Simulation summary

PBEsol predicts that SrMnNiGa2 (C2) has a near-Fermi-level density of states (DOS, window half-width ≈ 0.4 eV) of 0.729 states/eV per atom, a spin polarization ratio near the Fermi energy of -23.72 % and a maximum spin magnetic moment on a single atom of 2.823 μ_B.

PBEsol predicts that pyrochlore In2Si2O7 (under 15 GPa pressure) has an effective mass of electrons of 0.30 mₑ.

PBEsol predicts that KCdGeO3F (P-6m2) (using the KSrGeO3F cell parameters) (remark: doubtful) has a hole conductivity effective mass (directional harmonic mean) of 3.322 mₑ.

PBEsol predicts that NaZn2AlSe4 (I-42m) (remark: without LO-TO splitting) has a highest optical phonon frequency at Γ of 357 cm-1.

r2SCAN gives TaRuCo2 (I4/mmm) (-1.6% biaxial strain in the (001) plane) a mean atomic volume of 12.5 Å^3/atom.

PBEsol predicts that CsCN5O2 (Cc) has an enthalpy of formation of -0.27 eV per atom.

LDA predicts that CO2 (P42/mnm) (under 1 GPa pressure) has a calculated E_gap of 6.55 eV.

M06-HF predicts that C14H4S12 (P-1) ([010] axis strained uniaxially by +3%) (remark: doubtful: the cells may differ in a second way, such as a distortion that only some of them made, so their differences needn't come from the stated change) has a calculated E_gap of 7.07 eV.

rVV10 predicts that FeF4 (I-42m) has a magnetic moment of 0.80 μB per atom.

r2SCAN gives MnPd (P4/mmm) (under biaxial strain of +1% in the (001) plane) (remark: not the ground state) a magnetic moment of 2.29 μB per atom.

r2SCAN predicts that LuNi3Si2 (P6/mmm) has a calculated density of 8.442 g/cm^3, an average nearest-neighbor distance of 2.419 angstrom, a unit cell dimension a of 5.079 angstrom, a c-axis lattice parameter of 3.586 angstrom and a mean distance between the lutetium site and the 18 closest atoms of 3.050 angstrom.

HISS gives Ba3BiAs4 (Immm) (remark: doubtful) a near-Fermi-level density of states (DOS, window half-width ≈ 0.2 eV) of 0.194 states/eV per atom.

PBEsol+D3(BJ) gives C10H12O8 (P-1) (under 1 GPa pressure) a calculated direct gap E_g,dir of 2.927 eV.

optB86b-vdW predicts that Ni6AgAu (P4/mmm) (no spin) (remark: doubtful: it includes the strain energy of another functional's geometry) has an energy with respect to the ferromagnetically initialized state of 30.64 meV per Ni atom.

r2SCAN gives Y6WO12 (R-3) a mean atomic volume of 13.5 Å^3/atom. Experiment gives it a volume of 13.45 Å³/atom (diffraction).

rMS-RPBEl predicts that Sr4Rh3P (Pmm2) has a mean atomic volume of 28.0 Å^3/atom.

HSE12s gives Rh4Co6NiRu (P-1) a near-Fermi-level density of states (DOS, window half-width ≈ 0.4 eV) of 0.344 states/eV per atom, a spin polarization ratio near the Fermi energy of -30.87 % and a maximum spin magnetic moment on a single atom of 2.373 μ_B.

MS1 predicts that C14H14N4O4 (P-1) has a calculated direct gap E_g,dir of 2.241 eV.

r2SCAN gives NiV2Ge2 (C2/m) (using the NiTi2Ge2 cell parameters) an average nearest-neighbor distance of 2.420 angstrom and an average distance from the V site to the atoms in its nearest-neighbour shell of 2.779 angstrom.

r2SCAN+D3(BJ) gives C10H6Se2 (P-1) a hole conductivity effective mass (directional harmonic mean) of 2.097 mₑ.

r2SCAN predicts that Fe2NiB (I-4) (+3% uniaxial strain along [100]) has a c-axis lattice parameter of 4.211 angstrom, a calculated density of 7.729 g/cm^3, an average nearest-neighbor distance of 2.133 angstrom, a minimum first-shell coordination distance d_min of Ni of 2.106 angstrom, a longest Ni bond length in the first coordination shell of 2.749 angstrom and an average transverse strain of -1.053 %.

WC predicts that BiSbTe (Pnma) (using the BiAsTe cell parameters) has a calculated E_gap of 0.00 eV.

PBEsol gives ZnIn4P4Se (R3m) (+2.4% biaxial strain in the (0001) plane) an effective mass of electrons of 0.04 mₑ.

LDA gives CsMnSb (P4/nmm) (on the lattice of RbMnSb) a magnetic moment of 0.00 μB per atom.

r2SCAN predicts that Sc2FeCo3 (R-3m) (remark: doubtful; without LO-TO splitting) has a highest optical phonon frequency at Γ of 328 cm-1.

LDA+SOC predicts that hexagonal Cr2N has a near-Fermi-level density of states (DOS, window half-width ≈ 0.2 eV) of 1.049 states/eV per atom.

HSE06 predicts that In2GaAlN4 (Imm2) (under biaxial strain of +2% in the (001) plane) has a unit cell dimension a of 3.475 angstrom, a unit cell dimension b of 9.425 angstrom, a c-axis lattice parameter of 6.563 angstrom, a calculated density of 5.909 g/cm^3, an average nearest-neighbor distance of 1.975 angstrom and a minimum first-shell coordination distance d_min of Al of 1.939 angstrom.

WC gives MoAg (R-3m) an enthalpy of formation of 0.49 eV per atom.

LDA predicts that CoPt3 (C2/m) (up-up-down spin configuration) has a magnetic moment of 0.21 μB per atom. As measured, Co0.25Pt0.75 (Pm-3m) has a saturation moment per atom of 0.7 μB.

PBEsol gives SrCrO2 (P4/mmm) (+2% biaxial strain in the (100) plane) a maximum spin magnetic moment on a single atom of 2.858 μ_B, an elastic strain energy of 7.514 meV per atom and a half-trace of the in-plane stress tensor (compression negative) of 4.666 GPa.

r2SCAN gives Cd3HgS4 (Amm2) (under biaxial strain of +0.75% in the (010) plane) a mean atomic volume of 27.1 Å^3/atom.

r2SCAN predicts that La8Ga6AlTl (Fmm2) has a near-Fermi-level density of states (DOS, window half-width ≈ 0.4 eV) of 0.911 states/eV per atom.